Calculated properties

[PBEsol] Ni4N (tetranickel nitride) (P-43m), +2% biaxial strain in the (001) plane: volume per atom = 10.3 Å3/atom
[HSEsol] TiO2 (titania) (P3121), +0.8% uniaxial strain along [1-100]: calculated minimum direct band gap = 5.037 eV [experiment: unstrained TiO2 (anatase, I41/amd): smallest direct gap 3.98 eV (experiment quoted from earlier work)]
[PET-OMat-S (machine-learned potential)] TiRuPtSi2 (I-4m2): bulk modulus B0 = 182 GPa
[HSE06] Cd3ZnSe3Te (P3m1): calculated minimum direct band gap = 1.522 eV
[PBEsol] NiFe (Fmmm), +1% uniaxial strain along [100]: d_max from Fe to its first coordination shell = 2.648 Å, average transverse strain = -0.299 %
[PBE+D3(BJ)] W4SSe7 (Cm), -1.5% uniaxial strain along [100]: d_max from Se to its first coordination shell = 2.540 Å, average transverse strain = 0.130 %
[PET-OMat-S (machine-learned potential)] PtGeSTe (R3m) (remark: without LO-TO splitting): highest Γ-point phonon frequency = 203 cm⁻¹
[GFN1-xTB (tight binding)] PbTe (P63/mmc), -1.5% biaxial strain in the (0001) plane: E_strain = 3.198 meV/atom, mean biaxial stress (tension positive) = -1.157 GPa
[LDA] MgSc4CdAl2 (R-3m), -1% biaxial strain in the (10-10) plane: electronic density of states near the Fermi level (within about 0.2 eV) = 0.716 states/eV per atom, E_strain = 2.046 meV/atom, mean biaxial stress (tension positive) = -1.708 GPa
[PET-OMAD-S (machine-learned potential)] In3GaSb2P2 (Cmm2), at 2 GPa (remark: without LO-TO splitting): highest Γ-point phonon frequency = 310 cm⁻¹
[GW (G0W0 from PBE)] InGa3O6 (R3), +3% biaxial strain in the (0001) plane: calculated minimum direct band gap = 3.503 eV [experiment: In0.5Ga1.5O3 (alloy, monoclinic beta-Ga2O3 type (dominant), C2/m): band gap 4.55 eV (film)]
[PBEsol] Li2AuCl3 (P-3m1): frequency of the lowest Γ-point optical mode (negative values denote imaginary frequencies) = -90.86 cm⁻¹